[DFT-HSE06] cubic LaFeO3 [Pm-3m] (remark: doubtful): maximum site-projected spin moment = 4.261 μB; vs lab value: LaFeO3 (orthorhombic perovskite, Pnma): ordered moment 4.6 μB (for Fe)
[PBE+U] K2Co2Nb4O13 [C2/m]: maximum site-projected spin moment = 2.720 μB